## triclinic zinc metatitanate (ZnTiO₃) (space group P1̄, no. 2)
HSE06 hybrid DFT results
calculated E_g: 4.98 eV
lab value: ZnTiO3 (R-3): band gap 3.06 eV

## tetragonal TiCoAl (space group I4mm, no. 107), -1.5% uniaxial strain along [001]
HSE06 hybrid DFT results
calculated E_g: 0.00 eV

## Sr2ZnBi2 (space group Cmc21)
HISS results
calculated E_g: 0.59 eV

## orthorhombic InAl₂B₂N₅ (space group Imm2, no. 44), +3% uniaxial strain along [001]
HSE06 hybrid DFT results
calculated E_g: 3.15 eV

## D019 Mn₃Ge, -2.25% uniaxial strain along [0001]
HISS results
calculated E_g: 0.00 eV
lab value: unstrained Mn3Ge (phase not stated): band gap 0 eV (a metal, no gap)

## BeHg3Te2S2 (space group Cmm2)
HSE06 hybrid DFT results
calculated E_g: 0.77 eV

## spinel trihafnium tetranitride
DFT-LDA results
calculated E_g: 0.75 eV
lab value: Hf3N4 (I-43d): band gap 2.05 eV (soft X-ray absorption and emission spectroscopy)

## Zr2SiN (space group R-3m)
r²SCAN+rVV10 results
calculated E_g: 0.00 eV